- PdZn2 (Fm-3m), on the lattice of PdAl2: r²SCAN (remark: without LO-TO splitting) highest Γ-point phonon frequency 179 cm-1
- AuFrS (Cmcm, No. 63): PBEsol (remark: without LO-TO splitting) highest Γ-point phonon frequency 350 cm-1
- PdRb2TeSe (Imm2, No. 44): PET-OMat-S (machine-learned potential) (remark: without LO-TO splitting) highest Γ-point phonon frequency 206 cm-1
- GeS2 (Fdd2), -0.8% uniaxial strain along [010]: PBEsol (remark: without LO-TO splitting) highest Γ-point phonon frequency 428 cm-1
- NbTa2AsSb2 (Amm2, No. 38): HSE12s (remark: without LO-TO splitting) highest Γ-point phonon frequency 252 cm-1
- Ni3Ag2As (R-3m, No. 166): PBEsol (remark: without LO-TO splitting) highest Γ-point phonon frequency 343 cm-1
- In2Rh (Fm-3m, No. 225): WC (remark: without LO-TO splitting) highest Γ-point phonon frequency 167 cm-1
- InNbO4 (Pnc2): r2SCAN+D3(BJ) (remark: without LO-TO splitting) highest Γ-point phonon frequency 842 cm-1; vs experiment: InNbO4 (P2/c): highest zone-centre phonon 817 cm⁻¹ (powder, Raman spectroscopy)
- YGa2AlN4 (Pmm2), on the lattice of ScGa2AlN4: PBEsol (remark: without LO-TO splitting) highest Γ-point phonon frequency 777 cm-1
- CdZnI4 (P222_1, No. 17), fixed ZnCdAt4 cell: PBEsol (remark: without LO-TO splitting) highest Γ-point phonon frequency 184 cm-1
- Tl2MgBaCl6 (R-3, No. 148), fixed SrMgTl2Cl6 cell: PBEsol (remark: without LO-TO splitting) highest Γ-point phonon frequency 296 cm-1
- ZnHg2CdTe4 (P-4m2, No. 115), (110) plane strained biaxially by +2%, remaining dimensions unchanged: PBEsol (remark: without LO-TO splitting) highest Γ-point phonon frequency 164 cm-1
- Ge3Ga3Sb3SeS2 (P31m, No. 157), +2% uniaxial strain parallel to [11-20]: MACE-MPA-0+D3(BJ) (machine-learned potential) (remark: without LO-TO splitting) highest Γ-point phonon frequency 239 cm-1
- MnGaSi (I4/mmm), +1% biaxial strain in the (001) plane: SevenNet-0 (machine-learned potential) (remark: without LO-TO splitting) highest Γ-point phonon frequency 330 cm-1
- TiNiCuSi2 (I-4m2), on the lattice of ZrNiCuSi2: SevenNet-0 (machine-learned potential) (remark: without LO-TO splitting) highest Γ-point phonon frequency 529 cm-1
- CsTlO2 (R-3m), -0.75% biaxial strain in the (0001) plane: PBEsol (remark: without LO-TO splitting) highest Γ-point phonon frequency 405 cm-1
- SnPb (R-3m, No. 166), -1% uniaxial strain parallel to [1-100]: PBEsol (remark: without LO-TO splitting) highest Γ-point phonon frequency 161 cm-1
- Fe2Co3Pd (P4mm): SevenNet-0 (machine-learned potential) (remark: doubtful: it relaxed to a cell whose proportions differ from the given one's by over 8%; without LO-TO splitting) highest Γ-point phonon frequency 241 cm-1
- gallium(II) sulfide (GaS) (Fmm2, No. 42): r2SCAN+D3(BJ) (remark: without LO-TO splitting) highest Γ-point phonon frequency 367 cm-1; vs experiment: GaS (β, P63/mmc): highest zone-centre phonon 359.9 cm⁻¹ (298 K, A1g mode, Raman)
- rock-salt HfC (Fm-3m): r²SCAN (remark: without LO-TO splitting) highest Γ-point phonon frequency 422 cm-1
- t-lanthanum vanadate: r²SCAN (remark: without LO-TO splitting) highest Γ-point phonon frequency 884 cm-1; vs experiment: LaVO4 (P21/c): highest zone-centre phonon 882 cm⁻¹ (single crystal, polarized Raman)
- ZnCa2Te2S (Immm, No. 71): WC (remark: without LO-TO splitting) highest Γ-point phonon frequency 259 cm-1
- MnCaS2O8 (C2/m, No. 12): r²SCAN (remark: without LO-TO splitting) highest Γ-point phonon frequency 1239 cm-1
- Zn2HgSeTe2 (Imm2, No. 44): HISS (remark: without LO-TO splitting) highest Γ-point phonon frequency 202 cm-1
- In2Cu3Ag (P3m1, No. 156): PBEsol (remark: without LO-TO splitting) highest Γ-point phonon frequency 216 cm-1
- CaPd2Sn (R-3m), +4.5% uniaxial strain along [1-100]: PET-OMat-S (machine-learned potential) (remark: without LO-TO splitting) highest Γ-point phonon frequency 216 cm-1
- Ag2HgGeS2Te2 (Fmm2): PET-OMat-S (machine-learned potential) (remark: without LO-TO splitting) highest Γ-point phonon frequency 317 cm-1
- GaAl2P2Sb (I-4m2), at 3 GPa: PBEsol (remark: without LO-TO splitting) highest Γ-point phonon frequency 431 cm-1
- NiIr2 (P-3m1, No. 164), +2% axial strain along [11-20] at fixed cross-section: r²SCAN (remark: without LO-TO splitting) highest Γ-point phonon frequency 256 cm-1
- HgMgLi2F6 (R3, No. 146): PET-MAD-S 1.6 (machine-learned potential) (remark: without LO-TO splitting) highest Γ-point phonon frequency 450 cm-1
- Pb3CdS2Se2 (R3m): PET-OMAD-S (machine-learned potential) (remark: without LO-TO splitting) highest Γ-point phonon frequency 219 cm-1
- Al6GaBN8 (F-43m, No. 216): PET-MAD-S 1.6 (machine-learned potential) (remark: without LO-TO splitting) highest Γ-point phonon frequency 793 cm-1